DFT results

compound & symmetry & system & experiment & method & remark & highest phonon wavenumber at q = 0 (without LO–TO splitting) [cm^-1] \\
\hline
Mg2CdZnO4 & P-4m2, No. 115 & - & - & DFT-LDA & without LO-TO splitting & 626 \\
CdHgS2 & I-42d, No. 122 & +0.5% biaxial strain in the (100) plane & - & SevenNet-0+D3(BJ) (machine-learned potential) & without LO-TO splitting & 277 \\
Ba2Ca2SiGeO8 & Pm & - & - & GGA-PBEsol & without LO-TO splitting & 899 \\
Rb2BaPtO4 & I-4m2 & - & - & r²SCAN & without LO-TO splitting & 697 \\
YLuPAsO8 & I-4m2, No. 119 & - & - & GGA-PBEsol & without LO-TO splitting & 1028 \\
MnSnAl & P42/mmc, No. 131 & - & - & GGA-PBEsol & without LO-TO splitting & 326 \\
cubic Nb3Sn & - & +1% uniaxial strain along [111] & - & r²SCAN & without LO-TO splitting & 204 \\
WO3 & P-421m, No. 113 & -0.75% biaxial strain in the (100) plane & - & PET-OMat-S (machine-learned potential) & doubtful; without LO-TO splitting & 986 \\
V5Mo2 & I4/mmm, No. 139 & - & - & PET-OMAD-S (machine-learned potential) & without LO-TO splitting & 284 \\
Au2AgZn & P4/mmm, No. 123 & - & - & GGA-PBEsol & without LO-TO splitting & 179 \\
ZrGe5O3 & P31m & - & - & SevenNet-0 (machine-learned potential) & doubtful: it relaxed to a cell whose proportions differ from the given one's by over 8%; without LO-TO splitting & 527 \\
C2N2 & Pbca, No. 61 & at 2 GPa & C2N2 (Pbca) at ambient pressure: highest zone-centre phonon = 2340 cm⁻¹ (20 K, Raman spectroscopy) & HSE06+D3 & without LO-TO splitting & 2506 \\
RbLa2TlSe4 & P-6m2, No. 187 & on the lattice of RbY2TlSe4 & - & r²SCAN & without LO-TO splitting & 216 \\
ZrMoS4 & Pmmn, No. 59 & - & - & GFN1-xTB (tight binding) & doubtful: it relaxed to a cell whose proportions differ from the given one's by over 8%; without LO-TO splitting & 341 \\
chalcopyrite ZnSnN2 & I-42d, No. 122 & +1% biaxial strain in the (001) plane & - & PET-MAD-S 1.6 (machine-learned potential) & without LO-TO splitting & 647 \\
Rh3PtGa2 & P2/m & - & - & SevenNet-l3i5 (machine-learned potential) & without LO-TO splitting & 230 \\